Simulation summary

compound  space group  system  measured  method  result
Zr2AlN  R-3m  on the lattice of Ti2AlN  -  MS-B86bl  calculated bandgap 0.00 eV
GaIn₂  C2/m  -  -  SG4  ΔE_f 0.02 eV per atom
calcite-type CCdO₃  -  P = 4.5 GPa  CCdO3 (R-3c) at ambient pressure: refractive index 1.605 (at 589 nm, along c, tabulated mineral optical data)  HSE06+BSE  E_b^exc of the direct-exciton ground state 1.005 eV; BSE refractive index at 589 nm 1.911
HfPtSi  F-43m  uniaxial strain ∥ [001]: +2%  unstrained HfPtSi (Pnma): volume 15.91 Å³/atom (diffraction)  r2SCAN  volume per atom 18.7 A^3/atom
AlInRb₂S₄  P2/m  -  -  LDA  direction-averaged hole mass m_h (harmonic mean) 0.722 mₑ
Sn3GeO8  R-3  -  -  rev-vdW-DF2  calculated bandgap 0.71 eV
scheelite-type BaWO4  I41/a  -  -  LDA  calculated bandgap 4.69 eV
Lu2S  P4/nmm  -  -  LDA (VWN)  DOS within ~0.2 eV of E_F 0.616 states/eV per atom
CoSn₂  I4/mcm  uniaxial strain ∥ [100]: +1.2%  unstrained CoSn2 (I4/mcm): volume 18.42 Å³/atom (diffraction)  r2SCAN  volume per atom 18.1 A^3/atom
Cu₃Ir₄Sn₂  P-3m1  -  -  PBEsol  min. optical phonon freq. at Γ (imag. as negative) 56.08 cm^-1
AgGaTe2  I-42d  -  formation enthalpy -140.2 kJ/mol  r2SCAN  ΔE_f -0.34 eV per atom
Sn3S2Se4  P3m1  -  -  rVV10  direction-averaged hole mass m_h (harmonic mean) 0.630 mₑ; Hill shear modulus 17.83 GPa; Young's modulus E in the Hill approximation 45.77 GPa; second-order elastic constant C11 98.09 GPa; second-order elastic constant C12 29.89 GPa